Computed values

compound  symmetry  case  theory  result  measured
hexagonal BaFe₂O₄  P-62c  -  r2SCAN+U  largest atomic moment 3.63 μB; magnetisation 0.00 T; lead of parallel spins over the best other order -354 meV per magnetic atom  BaFe2O4 (gamma, stuffed tridymite, orthorhombic Cmc2_1, Cmc21): ordered moment 3.74 μB (for Fe, 300 K, neutron powder diffraction)
monoclinic Zr₅S₉F₂  C2/m  -  DFT-r2SCAN  calculated least direct gap 1.15 eV  -
Mn2Sb2O7  Fd-3m  -  DFT-r2SCAN  density 5.91 g/cm³; energy above competing phases 83 meV/atom; cohesive energy 4.54 eV/atom  -
DyNi4B4  F-43m  no spin  DFT-PBE  density 8.11 g/cm³; states at Fermi level 0.27 per eV per atom  -
rhombohedral Ca₂CrOsO₆  R-3  -  DFT-r2SCAN  net magnetic moment 0.0 μB/atom  -
tetragonal ThCo₂Zn₂  I4/mmm  -  DFT-r2SCAN  volume 17 Å³/atom  -
orthorhombic BaCaPb  Pnma  -  DFT-r2SCAN  volume 39 Å³/atom  -
CsMoO2F3  Imma  -  DFT-r2SCAN  shear modulus 9 GPa; Young's modulus 25 GPa  -